Calculated properties

Task: estimate the r2SCAN meta-GGA result for tetragonal Pb₄ZnSSe₄ (I4/m).
Answer: conduction-band effective mass 0.24 m0

Q: What does GAM give for triclinic C₁₆H₁₀ZnN₄O₂ (P-1) (-1.2% uniaxial strain along [100])?
A: The m_h* (harmonic average over directions) is 2.951 m0.

When Ar (solid, Fm-3m) at ambient pressure is measured, the exciton binding energy is 2.1 eV (single crystal, n=1 Frenkel exciton) and the refractive index is 1.29 (20 K).
Task: estimate the HSE06+BSE result for Ar (P63/mmc) (at 8 GPa).
Answer: binding energy of the lowest zero-momentum exciton 1.298 eV, E_opt (first bright exciton) 9.978 eV and BSE refractive index at 589 nm 1.611

Q: What does DFT (PBEsol) give for rhombohedral FeLu₂LiO₆ (R-3) (spins up-up-down)?
A: The magnetic moment is 0.1 Bohr magnetons per atom.

Task: estimate the HSE06 hybrid DFT result for IrCo2Ni2Si10 (R3m) (at 3 GPa).
Answer: theoretical electronic band gap 0.0 eV

In the lab, C4H5N3O2 (P1) shows a volume of 9.69 Å³/atom (105 K, diffraction).
Task: estimate the rVV10 result for triclinic C₄H₅N₃O₂ (P1).
Answer: volume per atom 9 Å³ per atom

Task: estimate the r2SCAN meta-GGA result for β-CdUO₄ (+2.4% uniaxial strain along [001], other dimensions held).
Answer: total energy per atom referenced to zero strain 8.528 meV atom⁻¹ and longitudinal stress in uniaxial tension (+) or compression (−) 7.720 GPa

Q: What does DD-RSH-CAM give for orthorhombic CdBa₂As₂ (Ibam)?
A: The theoretical electronic band gap is 1.3 eV.

Q: What does DFT (PBEsol) give for AlB2-type Ga₂Ba?
A: The bulk elastic modulus is 41 GPa.

Task: estimate the HSE06 hybrid DFT result for trigonal AcLi₃As₂ (P-3m1).
Answer: θ_D from the mean sound velocity 323.7 K

Q: What does HSE06 hybrid DFT give for Cr2CuN (Pmmn)?
A: The theoretical electronic band gap is 0.0 eV.

Task: estimate the r2SCAN meta-GGA result for orthorhombic TlRb₂Br₃ (Immm).
Answer: θ_D from the mean sound velocity 124.0 K